Computed values

At the AM05 level, Ba3 In2 O3 Se3 (space group Imm2) (cell parameters taken from Ba$_{3}$In$_{2}$O$_{3}$S$_{3}$) shows a calculated band gap of 0.7 eV.
At the r2SCAN meta-GGA level, V$_{2}$AlC MAX phase shows a volume of 12 Å³/atom.
According to DFT-LDA, As4 La1 Mg4 Na1 (space group P2/m) has a calculated band gap of 0.9 eV.
At the r2SCAN meta-GGA level, Ga1 Lu3 O6 (space group R3) shows a density of 9.107 g/cm³, a mean distance to the nearest neighbour of 2.076 Å, a lattice constant a of 5.494 Å, a lattice constant c of 14.45 Å and a mean distance from the Lu site to its 6 nearest neighbours of 2.240 Å.
At the GGA-PBE level, Ir1 Nb1 O8 W2 (space group Cmmm) ([100], [010] shear strain component = +1.12%) (remark: doubtful) shows a density of states within about 0.4 eV of the Fermi level of 0.486 states/eV per atom.
At the DFT-LDA level, ScTaO4 (space group Cmmm) shows a hole mass (harmonic mean over directions) of 2.022 m_e.
At the GGA-PBE level, Li1 P1 Se2 (space group Cc) (under biaxial strain of +2.4% in the (100) plane) shows a volume of 23 Å³/atom.
According to DFT-LDA, ordered Sn$_{0.75}$Ge$_{0.25}$S$_{0.5}$Se$_{1.5}$ (space group P$\bar{3}$m1) has an energy of formation of -0.3 eV/atom.
According to rev-vdW-DF2, Ge1 O4 Ti1 (space group P$\bar{4}$m2) has an energy of formation of -2.4 eV/atom.
According to HSE06 hybrid DFT, La2 Mg1 O6 Ti1 (space group P2$_{1}$/c) (+2% uniaxial deformation along [100]) has a calculated smallest direct gap of 4.735 eV.
Measurements on Rh (Fm-3m) find a C44 of 184.1 GPa (single crystal, 300 K), a Poisson's ratio of 0.26 (polycrystal, 295 K), a longitudinal speed of sound of 6190 m/s (fcc, 293 K), a transverse speed of sound of 3.64 km/s and a Debye temperature of 512 K (compiled low-temperature limit). At the r2SCAN meta-GGA level, Rh shows an elastic constant C44 of 197.5 GPa, a Poisson's ratio (Hill average) of 0.257, a longitudinal speed of sound in a polycrystal of 6.343 km/s, a transverse speed of sound in a polycrystal of 3.628 km/s and an elastic Debye temperature of 501.3 K.
According to SCAN, Pt1 S4 Zr1 (space group C2/m) (+1.6% axial strain along [001] at fixed cross-section) has a mean electron mass of 0.41 m_e.
At the r2SCAN meta-GGA level, ordered Mg$_{2}$Sn$_{0.5}$Si$_{0.5}$O$_{4}$ (space group F$\bar{4}$3m) shows a bulk modulus of 166 GPa.
When unstrained ZnCO3 (R-3c) is measured, the static permittivity is 9.58 (powder, coaxial line at 900 MHz). At the r2SCAN meta-GGA level, smithsonite (ZnCO$_{3}$) (under biaxial strain of -0.8% in the (0001) plane) shows a static permittivity of 9.
At the MS2 level, Ni3Si (space group Pm-3m) shows a volume of 10 Å³/atom.
At the PBE+D3(BJ) level, Hf2TiSnS8 (space group Cm) (+3% biaxial strain in the (100) plane) (remark: doubtful: the gap is so narrow that the bands may be inverted) shows a hole mass (harmonic mean over directions) of 0.669 m_e.